First-principles data

[DFT-HSE06] CaAl2ZrO6 (space group R32): conduction-band effective mass = 1.30 m_e
[LMBJ] α-B, +1.6% isotropic strain within the (11-20) plane (remark: doubtful): conduction-band effective mass = 0.67 m_e; vs experiment: unstrained B (β-rhombohedral, R-3m): electron mass = 4.5 m_e
[MS-B86bl] Fe2As2TeSe (space group P-1): conduction-band effective mass = 1.72 m_e
[DFT-PBEsol] ordered CdSe0.125Te0.875 (space group Pmm2), lattice fixed to that of Hg8SeTe7: conduction-band effective mass = 0.05 m_e
[DFT-PBEsol] Ca4SbBr5 (space group C2/m): conduction-band effective mass = 0.44 m_e
[DFT-PBEsol] Y3ScO6 (space group R-3): conduction-band effective mass = 0.55 m_e
[DFT-r2SCAN] MoO3-II (space group P21/m), +3% shear strain between [100] and [010] (remark: doubtful): conduction-band effective mass = 1.08 m_e
[GLLB-SC] InGaP2 (space group P3m1), +1.5% biaxial strain in the (0001) plane, other dimensions held: conduction-band effective mass = 0.11 m_e; vs experiment: InGaP2 (alloy, F-43m): electron mass = 0.092 m_e (film, optically detected cyclotron resonance)
[DFT-r2SCAN] Tl3WO3F3 (space group R3), pressurized to 2 GPa: conduction-band effective mass = 0.73 m_e
[DFT (LDA)] YSCl (space group Pmmn): conduction-band effective mass = 0.74 m_e
[v2-sregTM] PCl5 (space group P4/nmm): conduction-band effective mass = 0.59 m_e
[rev-vdW-DF2] In2HfBr5I (space group I4mm): conduction-band effective mass = 1.08 m_e
[DFT-HSE06] Mn2SnSe4 (space group I-42m): conduction-band effective mass = 0.52 m_e
[vdW-DF2] C14H9I (space group Pnma): conduction-band effective mass = 2.87 m_e
[DFT-PBEsol] La2YAlO6 (space group I4/m): conduction-band effective mass = 0.78 m_e
[DFT-r2SCAN] PbBi3Fe3TiO12 (space group R3) (remark: doubtful): conduction-band effective mass = 2.80 m_e